First-principles data

Experimentally, Cs1 O6 Te2 (Fd-3m) has a volume of 15.27 Å³/atom (233 K, diffraction). Calculations on Cs1 O6 Te2 (space group Fd-3m, no. 227) with PBEsol yield a volume of 16 Å³/atom.
With PBE, we obtain for Al1 Ga2 P3 (space group Imm2, no. 44) a density of 3.437 g/cm³, a mean distance to the nearest neighbour of 2.382 Å, a lattice constant a of 3.897 Å, a lattice constant b of 11.68 Å, a lattice constant c of 5.503 Å and a mean distance from the P site to its 4 nearest neighbours of 2.385 Å.